KNbO3 [P4mm], -1.5% uniaxial strain along [110]
functional: DFT-PBEsol
atomic volume: 13 Å³ per atom
measured: unstrained KNbO3 (P4mm): volume = 12.98 Å³/atom (diffraction)

cobalt aluminide [#166], -0.75% uniaxial strain along [11-20]
functional: DFT-PBEsol
density of electronic states g(E) within roughly 0.2 eV on either side of the Fermi level: 0.898 states/eV per atom
average Fermi velocity: 3.455 10⁵ m/s
spin polarisation in the vicinity of the Fermi level: -26.54 %
highest spin magnetic moment among all atomic sites: 0.636 μ_B
elastic strain energy: 0.365 meV/atom
uniaxial stress σ (positive in tension): -1.234 GPa

rutile (titanium dioxide)
functional: DFT-PBEsol
remark: without LO-TO splitting
maximum zone-center phonon frequency (no LO-TO splitting): 794 cm-1
measured: highest zone-centre phonon = 828 cm⁻¹ (300 K, polarised Raman)

F1 P1 Sb1 Tl1 [#160], +0.75% uniaxial strain along [1-100]
functional: rev-vdW-DF2
atomic volume: 24 Å³ per atom

chalcopyrite MgSiAs2 [I-42d]
functional: DFT-PBE
effective mass of electrons: 0.36 m_e

Cr1 Fe1 Ni2 [#47], -1.6% biaxial strain in the (001) plane
functional: SevenNet-l3i5 (machine-learned potential)
atomic volume: 11 Å³ per atom

LaCrO3 [Pnma], spins alternating (001) planes
functional: PBEsol+U
total magnetic moment per atom: 0.0 μ_B/atom

Ba1 Ca1 Mn2 O6 [#187]
functional: DFT-PBE
remark: not the ground state
formation energy: -2.2 eV atom⁻¹